revPBE+D3 predicts that A15 V3Si has a volume of 12.2 Å³ per atom. When it is measured, the volume is 13.30 Å³/atom (diffraction). AFQMC gives rock-salt BaSe (space group Fm-3m) (on the r2SCAN+rVV10 structure) (remark: in a supercell of 8 atoms, carried to the infinite crystal by the RPA) a volume of 35.9 Å³ per atom. Experimentally, it has a volume of 35.94 Å³/atom (diffraction). vdW-DF3-opt2 gives NiO (nickel oxide) (space group Fm-3m) a volume of 9.0 Å³ per atom. When it is measured, the volume is 9.12 Å³/atom (diffraction). BEEF-vdW gives Rb2Cu2TiS4 (rubidium copper titanium sulfide) (space group P4_2/mcm) a volume of 24.3 Å³ per atom. As measured, it has a volume of 22.95 Å³/atom (153 K, diffraction). PBE predicts that ilmenite-type NaBiO3 has a volume of 15.1 Å³ per atom. In the lab, it shows a volume of 14.31 Å³/atom (diffraction). HSEsol gives Ni3TeO6 (space group R3) a volume of 10.1 Å³ per atom. Experiment gives Ni3TeO6 (R3) a volume of 10.34 Å³/atom (diffraction). PET-OMATPES (a learned potential that was trained on r2SCAN), at its own relaxed structure and not DFT's gives polydymite (Ni3S4) a volume of 14.8 Å³ per atom. Experiment gives it a volume of 16.05 Å³/atom (diffraction). r2SCAN+D3 predicts that YbAgGe (ytterbium silver germanide) (space group P-62m) has a volume of 20.2 Å³ per atom. Experimentally, it has a volume of 19.81 Å³/atom (diffraction). HSEsol predicts that CaI2 (calcium iodide) (space group P-3m1) has a volume of 41.1 Å³ per atom. LAK predicts that Rb2TeI6 (space group Fm-3m) has a volume of 45.9 Å³ per atom. revPBE gives GdC2 (gadolinium carbide) (space group I4/mmm) a volume of 14.9 Å³ per atom. vdW-DF2 predicts that rock-salt HfN (space group Fm-3m) has a volume of 12.4 Å³ per atom. When HfN (Fm-3m) is measured, the volume is 11.53 Å³/atom (diffraction). r2SCAN predicts that CdI2-type MgI2 has a volume of 36.3 Å³ per atom. Experimentally, it has a volume of 34.18 Å³/atom (150 K, diffraction). OFR2 predicts that Cu2ZnGeSe4 (space group I-4) has a volume of 21.3 Å³ per atom. In the lab, Cu2ZnGeSe4 (I-42m) shows a volume of 21.73 Å³/atom (diffraction). PBEsol, at 300 K with vibrations, on the crystal relaxed again in that predicts that antifluorite Be2B has a volume of 8.0 Å³ per atom. Experiment gives it a volume of 8.49 Å³/atom (diffraction). PBE+D3 gives NaSc(SeO3)2 (space group Pnma) a volume of 14.4 Å³ per atom. Measurements on NaSc(SeO3)2 (Pnma) find a volume of 14.24 Å³/atom (298 K, diffraction).